{"compound": "perovskite KCuF3", "space_group": "#140", "method": "r2SCAN", "computed E_gap [eV]": 1.26}
{"compound": "YbTe", "space_group": "Fm-3m", "method": "HSE06, corrected for spin-orbit coupling", "computed direct band gap [eV]": 1.16}
{"compound": "yttrium gallium garnet (Y3Ga5O12)", "system": "structure from r2SCAN relaxation", "experiment": "band gap = 6.6 eV (garnet, 298 K)", "method": "LC-ωPBE", "computed direct band gap [eV]": 10.82}
{"compound": "Bi4GeTe7", "space_group": "P-3m1", "experiment": "formation enthalpy = -231.7 kJ/mol (powder, 298 K, EMF of concentration cells)", "method": "PBE", "ΔEf [eV/atom]": -0.21}
{"compound": "CoB", "space_group": "#62", "method": "r²SCAN+D3", "Co spin moment [Bohr magnetons]": 0.00}
{"compound": "wurtzite CdS", "space_group": "#186", "experiment": "shear modulus = 15 GPa (hexagonal, polycrystal, 293 K), Young's modulus = 45 GPa, Poisson's ratio = 0.38, C11 = 90.7 GPa, C12 = 53.2 GPa, C13 = 51 GPa", "method": "SCAN", "polycrystalline shear modulus G [GPa]": 17.2, "E (polycrystalline average) [GPa]": 47.2, "Poisson's ratio (polycrystalline average)": 0.372, "c11 [GPa]": 85.8, "c12 [GPa]": 53.3, "c13 [GPa]": 45.8}
{"compound": "CsCuZrS3", "space_group": "#63", "experiment": "a = 3.781 Å (single crystal, 293 K, single-crystal X-ray diffraction, on the paper's own axes)", "method": "HSEsol", "a [Å]": 3.746, "b-axis lattice constant [Å]": 15.264, "length of lattice vector c [Å]": 9.738}
{"compound": "rock-salt BaS", "space_group": "Fm-3m", "experiment": "bulk modulus = 55.1 GPa (diamond-anvil powder XRD)", "method": "vdW-DF3-opt2", "compression modulus [GPa]": 46}